When cubic CdSc2Se4 in Fd-3m is calculated with r2SCAN, the bulk modulus is 64 GPa. When Ti3TlN in Pm-3m is calculated with r2SCAN, the share of sunlight that a flat surface absorbs is 47 %, the transmittance of daylight through a film 10 nm thick is 20 %, the plasmonic quality −ε1/ε2 at 633 nm is 0.00 and the reflectance at 633 nm is 45 %. We ran HSE06 (with r2SCAN's spin-orbit coupling added) on sillenite-type Bi12TiO20 (gap: HSE06, wavelength: 633, thickness: 500) and found that its theoretical band gap with spin-orbit coupling is 3.24 eV and its theoretical excess of the least direct gap over the band gap with spin-orbit coupling is 0.28 eV. As measured, it has a band gap of 3.1 eV (optical absorption edge). We ran Boltzmann equation in r2SCAN+rVV10 on triclinic CsSb2S4 in P-1 and found that its share of the lattice thermal conductivity that is tunnelling between modes at 300 K by the Boltzmann equation in r2SCAN is 17.39 %, its ratio of the best direction's lattice thermal conductivity to the worst's at 300 K by the Boltzmann equation in r2SCAN is 2.49, its lattice thermal conductivity in its worst direction at 300 K by the Boltzmann equation in r2SCAN is 0.56 W/(m K), its mean width of the phonons, as a share of their frequency, at 300 K by the Boltzmann equation in r2SCAN is 4.23 % and its mean lattice thermal conductivity at 300 K by the Boltzmann equation in r2SCAN is 0.98 W/(m K). When orthorhombic CaCo2O4 in Pnma (temperature: 300) is calculated with Boltzmann equation in the hybrid HSE06, the mean lattice thermal conductivity at 300 K by the Boltzmann equation in HSE06 is 29.91 W/(m K), the lattice thermal conductivity in its worst direction at 300 K by the Boltzmann equation in HSE06 is 18.31 W/(m K), the ratio of the best direction's lattice thermal conductivity to the worst's at 300 K by the Boltzmann equation in HSE06 is 2.85, the mean width of the phonons, as a share of their frequency, at 300 K by the Boltzmann equation in HSE06 is 0.56 % and the share of the lattice thermal conductivity that is tunnelling between modes at 300 K by the Boltzmann equation in HSE06 is 1.62 %. We ran r2SCAN on monoclinic Ba2UN3 in C2/c and found that its density is 8.15 g/cm³, its energy above competing phases is 36 meV/atom, its cohesive energy is 5.16 eV/atom and its states at Fermi level is 0.28 per eV per atom. When the (010) surface plane of monoclinic Ho5SiS5 in C2/m is calculated with r2SCAN, the surface energy is 0.7 J/m². When chalcopyrite CuBS2 (temperature: 600, carriers: holes, doping: 19) is calculated with r2SCAN, the mobility of holes at 600 K by AMSET along the second-best axis is 22 cm²/(V s), the share of polar phonons in the pure crystal's scattering of holes at 600 K is 96 %, the rate at which polar phonons scatter holes in the pure crystal at 600 K is 49.6 per ps, the mobility with 10¹⁹ holes per cm³ at 600 K by AMSET is 10 cm²/(V s), the conductivity with 10¹⁹ holes per cm³ at 600 K by AMSET is 17 S/cm and the peak power factor with holes at 600 K by AMSET along the best axis is 40.0 μW/(cm K²). We ran Meep, on r2SCAN+rVV10 on tetragonal CuIn3As2Se2 in P-4m2 and found that its contrast of the mask's dense lines is 93.8 % and its mask's difference in best focus between two pitches is 9.0 nm. When rhombohedral Ge3Te4 in R-3m is calculated with Boltzmann equation in r2SCAN+rVV10, the share of the lattice thermal conductivity that is tunnelling between modes at 300 K by the Boltzmann equation in r2SCAN is 9.00 % and the mean width of the phonons, as a share of their frequency, in r2SCAN at 300 K is 2.6 %. We ran r2SCAN+rVV10 on monoclinic Y5Te8 in C2/m and found that its formation energy is -1.5 eV per atom. When Ga2SiTe in I-42d (gap: own, wavelength: 589, thickness: 500) is calculated with r2SCAN, the theoretical height of the onset of absorption above the band gap is 0.41 eV, the theoretical Kane energy of the transition across the least direct gap is 0.00 eV, the refractive index at 589 nm is 4.12 and the birefringence at 589 nm is 0.011. We ran r2SCAN on rhombohedral ErSc(BO3)2 in R-3 (remark: 4f moments left out) and found that its net magnetic moment is 0.0 μB per atom. We ran r2SCAN+U on Na2CuGaO4 in P2/m and found that its net magnetic moment is 0.0 μB per atom. We ran r2SCAN on rhombohedral InGeSe in R-3m and found that its net magnetic moment is 0.0 μB per atom. We ran r2SCAN+rVV10 on monoclinic Sb2Se3 in P2_1/c and found that its formation energy is -0.3 eV per atom. Experiment gives Sb2Se3 (Pnma) a formation enthalpy of -128 kJ/mol (at 298.15 K, by direct synthesis calorimetry). We ran r2SCAN+rVV10 on tetragonal Pd7InAs2 in I4/mmm and found that its net magnetic moment is 0.0 μB per atom. When CaB4O7 in Pmn21 is calculated with HSE06, the theoretical band gap is 8.5 eV. We ran r2SCAN+rVV10 on orthorhombic ScSbTe3 in Pnma and found that its theoretical band gap is 0.8 eV. When rhombohedral RbSn2Sb2 in R-3m is calculated with r2SCAN+rVV10, the formation energy is -0.3 eV per atom. When trigonal Ba3Ga3NbSi2O14 in P321 (temperature: 300) is calculated with PBEsol, the lattice thermal conductivity in its best direction at 300 K by the Boltzmann equation in PBEsol is 2.98 W/(m K), the mean lattice thermal conductivity with one isotope of each element at 300 K by the Boltzmann equation in PBEsol is 2.31 W/(m K), the share of the heat-carrying phonons' scattering that is by four-phonon collisions at 300 K by the Boltzmann equation in PBEsol is 9.8 %, the free path beyond which half of the heat is carried at 300 K by the Boltzmann equation in PBEsol is 31.2 nm, the lattice thermal conductivity along a at 300 K by the Boltzmann equation in PBEsol is 1.96 W/(m K) and the lattice thermal conductivity along b at 300 K by the Boltzmann equation in PBEsol is 1.96 W/(m K). When triclinic In3SbSe6 in P-1 is calculated with HSE06 with spin-orbit coupling where it matters, at 300 K, the density-of-states mass of the electrons in HSE06 is 0.94 mₑ. We ran r2SCAN on hexagonal Ca4GdBi3 in P-6c2 and found that its largest atomic moment is 7.45 μB, its magnetisation is 0.00 T, its size of the spin polarisation at Fermi level is 0.00 % and its lead of parallel spins over the best other order is -12 meV per magnetic atom. When tetragonal W2Tc3Al in P4/mmm is calculated with the Boltzmann equation for a metal (on r2SCAN's electron-phonon coupling, with PBEsol's spin-orbit correction), the mean free path of electrons at 300 K in r2SCAN, with any correction for spin-orbit coupling is 15.3 nm, the phonon-limited resistivity at 300 K is 21.56 μΩ cm, the resistivity at 300 K of a square wire 8 nm wide in r2SCAN, with any correction for spin-orbit coupling is 29.3 μΩ cm, the Drude lifetime of the electrons at 300 K in r2SCAN, with any correction for spin-orbit coupling is 16.3 fs, the ratio of the highest to the lowest resistivity by direction in r2SCAN, with any correction for spin-orbit coupling is 10.30 and the phonon-limited resistivity at 300 K along the best direction in r2SCAN, with any correction for spin-orbit coupling is 15.07 μΩ cm.